{"compound": "GePtTa", "space_group": "P4/nmm", "system": "at p = 6 GPa", "method": "GGA-PBE", "V/N [Å³/atom]": 16.7}
{"compound": "GeMg2O6Si", "space_group": "R3", "method": "GW (G₀W₀@PBE)", "computed band gap [eV]": 7.19}
{"compound": "InAgO", "space_group": "P-42m", "method": "HSE03", "computed band gap [eV]": 0.00}
{"compound": "TiSTe", "space_group": "P3m1", "method": "rVV10", "heat of formation [eV/atom]": -1.04}
{"compound": "SeZn", "space_group": "F-43m", "system": "in the ZnS lattice", "method": "GGA-PBEsol", "remark": "without LO-TO splitting", "highest-frequency Γ mode without LO–TO splitting [cm-1]": 269, "measured": "unstrained SeZn (zinc blende, F-43m): highest zone-centre phonon = 205 cm⁻¹ (powder, 300 K, Raman scattering)"}
{"compound": "Mg2FeIr5C2", "space_group": "P4/mbm", "method": "GGA-PBE", "heat of formation [eV/atom]": 0.06}
{"compound": "AgAu2Pt", "space_group": "P-6m2", "method": "GGA-PBE", "density of electronic states g(E) within roughly 0.2 eV on either side of the Fermi level [states/eV per atom]": 0.375}
{"compound": "Al6GaN7", "space_group": "R3m", "system": "(0001) plane strained biaxially by -0.5%", "method": "SevenNet-l3i5+D3(BJ) (machine-learned potential)", "V/N [Å³/atom]": 10.5}
{"compound": "Ge9Si", "space_group": "Imm2", "method": "r²SCAN", "heat of formation [eV/atom]": 0.00}
{"compound": "In3N6ScY2", "space_group": "C2", "system": "+1.6% uniaxial deformation along [001]", "method": "r²SCAN", "strain energy [meV atom⁻¹]": 2.676, "tension-positive uniaxial stress [GPa]": 4.252}
{"compound": "wurtzite InP", "space_group": "P6_3mc", "system": "(11-20) plane strained biaxially by -1%", "method": "PET-OMat-S+D3(BJ) (machine-learned potential)", "strain energy [meV atom⁻¹]": 1.857, "direction-averaged in-plane stress σ_ip (positive for tension) [GPa]": -1.181}
{"compound": "HNa", "space_group": "Fm-3m", "system": "(001) plane strained biaxially by -1%", "method": "GGA-PBE", "computed E_g (direct) [eV]": 4.699}
{"compound": "AlNb2TaW4", "space_group": "P4/mmm", "system": "(110) plane strained biaxially by +3.6%", "method": "r²SCAN", "computed band gap [eV]": 0.00}
{"compound": "GeO8Si3", "space_group": "C2", "system": "(001) plane strained biaxially by +0.8%", "method": "GGA-PBEsol", "longest center-to-vertex distance in the Ge coordination polyhedron [Å]": 1.743, "out-of-plane strain normal to (001) [%]": 0.104}
{"compound": "Mo3Te8W", "space_group": "Imm2", "system": "(010) plane strained biaxially by +2%", "method": "rev-vdW-DF2", "computed band gap [eV]": 0.62}
{"compound": "CdMgSe2", "space_group": "P3m1", "method": "PET-OMat-S (machine-learned potential)", "heat of formation [eV/atom]": -0.94}
{"compound": "Cr3Si4As2", "space_group": "C222", "method": "GGA-PBEsol", "heat of formation [eV/atom]": -0.11}
{"compound": "AlCoMoTi", "space_group": "Pmmm", "system": "(010) plane strained biaxially by +3%", "method": "WC", "computed band gap [eV]": 0.00}
{"compound": "BrOSb", "system": "nanosheet, in the VOBr lattice", "method": "HSE", "IP [eV]": 6.73}
{"compound": "BaO3Ti", "space_group": "Pm-3m", "system": "in the BaTaO3 lattice", "method": "r²SCAN", "computed band gap [eV]": 2.00, "measured": "unstrained BaO3Ti (Pm-3m): band gap = 3.41 eV (thermal gap from high-temperature equilibrium conductivity (above 600 C), conductivity minimum vs PO2)"}
{"compound": "GePbSi14", "space_group": "P-42m", "method": "MACE-MPA-0 (machine-learned potential)", "softest optical mode frequency at q = 0 (negative if unstable) [cm-1]": 65.46}
{"compound": "LaSn3", "space_group": "Pm-3m", "system": "in the LaPb3 lattice", "method": "PET-OMat-S (machine-learned potential)", "longitudinal wave velocity of the polycrystalline aggregate [km s⁻¹]": 3.053, "polycrystalline transverse sound velocity [km s⁻¹]": 1.739, "Debye temperature derived from elastic moduli [K]": 183.4, "measured": "unstrained LaSn3 (Pm-3m): Debye temperature = 205 K (calorimetric, experimental value quoted from Bucher et al.)"}
{"compound": "TiHfS2Se2", "system": "sheet", "method": "GGA-PBE", "remark": "doubtful", "IP [eV]": 6.23}
{"compound": "CoFe4Ni3", "space_group": "I4/mmm", "method": "r²SCAN", "computed band gap [eV]": 0.00}